{"compound": "SrPbCu₄O₆", "space_group": "C2/m, #12", "system": "-1.5% uniaxial strain along [100]", "method": "GAM", "volume [Å³ per atom]": 14.5}
{"compound": "Pt₂NiAl₃", "space_group": "I4̄2d, #122", "method": "GGA-PBEsol", "formation energy [eV per atom]": -0.62}
{"compound": "Mo₂IrCo₅", "space_group": "Amm2, #38", "system": "+2.25% shear strain between [010] and [100]", "method": "SCAN", "density of states within about 0.2 eV of the Fermi level [states/eV per atom]": 0.546, "spin polarisation near the Fermi level [%]": 18.67, "largest spin moment on one atom [μB]": 1.169}
{"compound": "Al₂GeTe", "space_group": "I4̄2d, #122", "system": "at 4 GPa", "method": "EV93", "calculated band gap [eV]": 1.32}
{"compound": "CdMg7S6Se2", "space_group": "P3m1", "method": "r²SCAN", "volume [Å³ per atom]": 23.8}
{"compound": "NbTiCSi", "space_group": "R3m, #160", "method": "revTPSS", "remark": "doubtful: it includes the strain energy of another functional's geometry", "formation energy [eV per atom]": -0.66}
{"compound": "Al₅N₃PAs", "space_group": "Imm2, #44", "system": "+0.5% biaxial strain in the (010) plane", "method": "r²SCAN", "longest distance from As to its first shell of neighbours [Å]": 2.354}
{"compound": "InBi (indium bismuthide)", "space_group": "P6̄m2, #187", "system": "-1% uniaxial strain along [0001]", "method": "r2SCAN+D3(BJ)", "remark": "doubtful: the k-mesh, or the interpolation on it, may be too coarse", "density of states within about 0.2 eV of the Fermi level [states/eV per atom]": 0.512, "energy relative to the unstrained cell [meV/atom]": -1.021, "uniaxial stress, positive in tension [GPa]": -0.533}
{"compound": "Ni₃Ir₂PtCu₉", "space_group": "Cm, #8", "method": "HSE", "remark": "doubtful: it includes the strain energy of another functional's geometry", "formation energy [eV per atom]": -0.02}
{"compound": "Ba2FePtO6", "space_group": "Fm-3m", "system": "+1.6% biaxial strain in the (110) plane", "method": "MS2", "density of states within about 0.2 eV of the Fermi level [states/eV per atom]": 0.381, "spin polarisation near the Fermi level [%]": -72.83, "largest spin moment on one atom [μB]": 3.940}
{"compound": "VSe (vanadium monoselenide)", "space_group": "Cmcm, #63", "system": "-1.5% uniaxial strain along [010]", "method": "GGA-PBEsol", "volume [Å³ per atom]": 16.7, "observed": "unstrained VSe (P63/mmc): volume = 16.59 Å³/atom (diffraction)"}
{"compound": "LaMoSbO₆", "space_group": "P312, #149", "method": "vdW-DF-cx", "volume [Å³ per atom]": 14.7}
{"compound": "K₆AsBi", "space_group": "P6̄m2, #187", "method": "HSE", "volume [Å³ per atom]": 41.7}
{"compound": "LiGe₂P₃", "space_group": "Cc, #9", "method": "PET-OMat-S (machine-learned potential)", "shear modulus (Hill average) [GPa]": 30.28, "Young's modulus (Hill average) [GPa]": 76.00, "highest zone-centre vibration of the computed cell [cm⁻¹]": 453.8, "energy relative to the Imm2 order [meV/atom]": -1.494, "Poisson's ratio (Hill average)": 0.255, "longitudinal speed of sound in a polycrystal [km/s]": 5.309}
{"compound": "SnS₂ (tin disulfide)", "space_group": "R3̄m, #166", "method": "r2SCAN+D3(BJ)", "volume [Å³ per atom]": 23.2}
{"compound": "sanmartinite (zinc tungstate)", "system": "+2% uniaxial strain along [001], other dimensions held", "method": "r²SCAN", "energy relative to the unstrained cell [meV/atom]": 3.811, "uniaxial stress, positive in tension [GPa]": 5.677}
{"compound": "AgAlTe2", "space_group": "I-42d", "system": "at 4.5 GPa", "method": "GGA-PBEsol", "volume [Å³ per atom]": 27.9, "observed": "AgAlTe2 (I-42d) at ambient pressure: volume = 29.31 Å³/atom (diffraction)"}
{"compound": "UAuCu₄", "space_group": "F4̄3m, #216", "method": "MACE-MPA-0 (machine-learned potential)", "volume [Å³ per atom]": 15.2}
{"compound": "RbKHgTe", "space_group": "F4̄3m, #216", "method": "HSE", "mean electron effective mass [electron masses]": 0.36}
{"compound": "Ru2As3Bi", "space_group": "Pm", "method": "GGA-PBEsol", "volume [Å³ per atom]": 18.3}
{"compound": "C₂As₂F₁₂N₂Te₄", "space_group": "P2₁/c, #14", "method": "BEEF-vdW", "remark": "doubtful", "mean electron effective mass [electron masses]": 4.74}
{"compound": "Ti2CuAl", "space_group": "P21/m", "method": "GGA-PBEsol", "density of states within about 0.2 eV of the Fermi level [states/eV per atom]": 0.744}
{"compound": "Lu₆PtIn₂", "space_group": "P6̄2m, #189", "method": "PET-OMat-S (machine-learned potential)", "shear modulus (Hill average) [GPa]": 23.30, "Young's modulus (Hill average) [GPa]": 61.53, "elastic constant C11 [GPa]": 84.35, "elastic constant C12 [GPa]": 47.13, "elastic constant C13 [GPa]": 45.44, "elastic constant C33 [GPa]": 71.87}
{"compound": "TaPt₆Ga", "space_group": "P4/mmm, #123", "method": "GGA-PBEsol", "volume [Å³ per atom]": 15.1}
{"compound": "RaAgSF", "space_group": "P4/nmm, #129", "system": "-1.5% uniaxial strain along [001]", "method": "GGA-PBEsol", "hole mass (harmonic mean over directions) [m_e]": 0.659, "energy relative to the unstrained cell [meV/atom]": 0.721, "uniaxial stress, positive in tension [GPa]": -0.626}
{"compound": "La₃Al₁₅Zr₅O₃₇", "space_group": "Cc, #9", "method": "DFT-LDA", "remark": "doubtful: the cells may differ in a second way, such as a distortion that only some of them made, so their differences needn't come from the stated change", "calculated smallest direct gap [eV]": 3.750}
{"compound": "Fe₃Co₃Cu₄", "space_group": "P3m1, #156", "method": "HSE", "calculated band gap [eV]": 0.00}
{"compound": "Zn₂Cd₆S₇Se", "space_group": "P3m1, #156", "method": "r²SCAN", "volume [Å³ per atom]": 24.4}
{"compound": "ZrSnPtSe6", "space_group": "P3m1", "method": "MS1", "calculated band gap [eV]": 0.21}
{"compound": "Zr₂TiWN₄", "space_group": "C2/m, #12", "method": "DFT-LDA", "density of states within about 0.2 eV of the Fermi level [states/eV per atom]": 0.311}
{"compound": "Ru5Co7", "space_group": "P3m1", "method": "PET-OMat-S (machine-learned potential)", "shear modulus (Hill average) [GPa]": 118.0, "Young's modulus (Hill average) [GPa]": 299.7, "elastic constant C11 [GPa]": 389.7, "elastic constant C12 [GPa]": 139.7, "elastic constant C13 [GPa]": 122.1, "elastic constant C33 [GPa]": 406.7}
{"compound": "InAl2P2As", "space_group": "P3m1", "method": "MVS", "hole mass (harmonic mean over directions) [m_e]": 0.379}